Computed values

ordered Li0.5Na0.5AlSe2 [I-42m, no. 121] by PET-MAD-S 1.6 (machine-learned potential) -> bulk modulus 39 GPa
pyrochlore Lu2V2O7 [Fd-3m], spins alternating (001) planes by r2SCAN-L -> largest spin moment on one atom 0.922 μB, energy relative to the ferromagnetic start 14.59 meV per V atom [experiment: Lu2V2O7 (Fd-3m): ordered moment 0.97 μB (powder, for V, 5 K, SQUID saturation moment per V)]
RuSrO3 [Imma, no. 74] by PBEsol -> net magnetic moment 0.4 μB per atom [experiment: RuSrO3 (orthorhombic perovskite, Pnma): saturation moment per atom 0.28 μB]
Bi2Rb [Fd-3m, no. 227] by MACE-MPA-0 (machine-learned potential) -> longitudinal speed of sound in a polycrystal 2.380 km/s, transverse speed of sound in a polycrystal 1.121 km/s, elastic Debye temperature 111.6 K [experiment: Debye temperature 127 K (single crystal, calorimetric, low-temperature specific heat)]
TiMoS4 [P-6m2], +2% biaxial strain in the (0001) plane by r2SCAN -> density of states within about 0.2 eV of the Fermi level 0.350 states/eV per atom
C6H9N3S2 [P21, no. 4] by GW (G₀W₀@r2SCAN) -> computed smallest direct gap 3.867 eV
Rb3N [Pm-3m] by TM -> density of states within about 0.2 eV of the Fermi level 1.629 states/eV per atom, mean Fermi velocity 1.540 10⁵ m/s
Al2Mn [P4/mmm, no. 123] by PBEsol+SOC -> computed band gap 0.0 eV
Ba2ZnSeO6 [R-3m] by PET-MAD-S 1.6 (machine-learned potential) -> bulk modulus 117 GPa
Na2BaPb2Te4 [C2/m] by PBEsol -> formation energy -0.7 eV per atom
ordered LaNiSn0.5Si0.5As [P4mm, no. 99], +0.5% biaxial strain in the (001) plane by HSE06 -> density of states within about 0.2 eV of the Fermi level 0.453 states/eV per atom, energy relative to the unstrained cell 0.426 meV/atom, mean in-plane stress, positive in tension 0.786 GPa
HgIn4Te3 [Fmmm, no. 69] by HSE06 -> computed band gap 0.0 eV
C5H3BrN2Se2 [P1, no. 1], at 4 GPa by r2SCAN+D3(BJ) -> mean electron effective mass 0.87 electron masses
CoIrMnGe [F-43m, no. 216] by PBEsol+SOC -> density of states within about 0.2 eV of the Fermi level 0.291 states/eV per atom, largest spin moment on one atom 3.284 μB, largest orbital moment on one atom, in size 0.058 μB
GaCo2Ir2Mn2Si [P-4m2, no. 115] by PBEsol (remark: without LO-TO splitting) -> highest zone-center phonon frequency 340 cm⁻¹
Ti5Ru6W [Cmmm, no. 65] by r2SCAN -> density 9.849 g/cm³, mean distance to the nearest neighbour 2.655 Å, lattice constant a 4.342 Å, lattice constant b 13.02 Å, lattice constant c 6.139 Å, mean distance from the Ti site to its 8 nearest neighbours 2.658 Å